Computed values

Ca2Au3Ga (Pmm2)
functional: PET-OMat-S (machine-learned potential)
lowest q = 0 optical phonon frequency ν_opt (minus sign if imaginary): 41.90 cm-1

hexagonal Y3NiCu2Al3 (P-62m, No. 189)
functional: MACE-MPA-0 (machine-learned potential)
polycrystalline shear modulus in the Voigt-Reuss-Hill approximation: 41.50 GPa
isotropic Young's modulus in the Voigt–Reuss–Hill (VRH) scheme: 105.6 GPa
elastic tensor component C11: 125.4 GPa
elastic tensor component C12: 41.61 GPa
elastic tensor component C13: 63.89 GPa
elastic tensor component C33: 105.8 GPa

ScMg2Sb (P4/mmm)
functional: r2SCAN
formation enthalpy: -0.4 eV/atom

trigonal Sr3As2 (P-3m1, No. 164)
functional: LDA
elastic-constant Debye temperature T_D: 223.0 K

rhombohedral InBAl3N5 (R3m, No. 160)
functional: r2SCAN
low-frequency dielectric constant: 17

tetragonal NbPdSi (I4mm, No. 107)
functional: SevenNet-l3i5 (machine-learned potential)
lowest q = 0 optical phonon frequency ν_opt (minus sign if imaginary): 116.4 cm-1

tetragonal RbAgS (P4/nmm, No. 129)
functional: revTPSS
electron effective mass: 0.21 m0

Cd2TiSe2S2 (Fmm2)
functional: PET-OMat-S (machine-learned potential)
remark: without LO-TO splitting
highest Γ-point phonon frequency: 402 cm-1

tetragonal ordered Rb2S0.5Se0.5 (P4/mmm, No. 123)
functional: SevenNet-0 (machine-learned potential)
volume: 42 Å3/atom

orthorhombic V3CN2 (Amm2, No. 38)
functional: PBEsol
lowest q = 0 optical phonon frequency ν_opt (minus sign if imaginary): 197.6 cm-1
EPC constant λ: 0.290
electron mean free path at 300 K: 7.933 nm

trigonal CdZn5Te6 (P3m1, No. 156), keeping the MgZn5Te6 lattice
functional: r2SCANh
computed smallest direct gap: 2.046 eV

rhombohedral GaSbO3 (R3m, No. 160), at 1.5 gigapascals
functional: r2SCAN
low-frequency dielectric constant: 14

rhombohedral In2Al2P3Sb (R3m, No. 160)
functional: r2SCAN
computed E_gap: 0.9 eV

InGaAl2P4 (Amm2), +1% biaxial strain in the (001) plane
functional: PBEsol
volume: 22 Å3/atom

HfTi3Pd2 (P4mm)
functional: LDA
volume: 16 Å3/atom

monoclinic Cu2ZnSiS4 (Pc, No. 7), -0.75% biaxial strain parallel to (001)
functional: r2SCAN+D4
elastic strain energy: 1.023 meV per atom
average in-plane stress (tensile positive): -1.234 GPa

WSeTe (P-3m1)
functional: MGGAC
density of states within about 0.2 eV of the Fermi energy: 0.390 states/eV per atom

rock salt ZnO, ε_[001] = +0.75%, uniaxial
functional: HSE06
computed smallest direct gap: 3.682 eV
experiment: unstrained ZnO (P63mc): band gap = 3.4 eV (298 K)

xenotime YPO4 (I41/amd)
functional: HSE06
computed E_gap: 7.9 eV
experiment: optical gap = 8.55 eV (powder, 7 K, exciton peak in VUV luminescence excitation spectrum)

tetragonal MgHgPb2P4 (I-4, No. 82)
functional: PET-MAD-S 1.6 (machine-learned potential)
formation enthalpy: 0.0 eV/atom

cubic Ni4Mg3In5 (P-43m, No. 215)
functional: PET-OMat-S (machine-learned potential)
lowest q = 0 optical phonon frequency ν_opt (minus sign if imaginary): 82.09 cm-1

trigonal MgZn3Se3Te (P3m1, No. 156), -0.5% biaxial strain parallel to (11-20)
functional: HSE06
computed smallest direct gap: 1.513 eV
elastic strain energy: 0.378 meV per atom
average in-plane stress (tensile positive): -0.477 GPa

orthorhombic V5Zn (Cmmm, No. 65)
functional: HSE06
remark: without LO-TO splitting
highest Γ-point phonon frequency: 322 cm-1

tetragonal La2ScZn (P4mm, No. 99)
functional: PET-OMat-S (machine-learned potential)
incompressibility: 30 GPa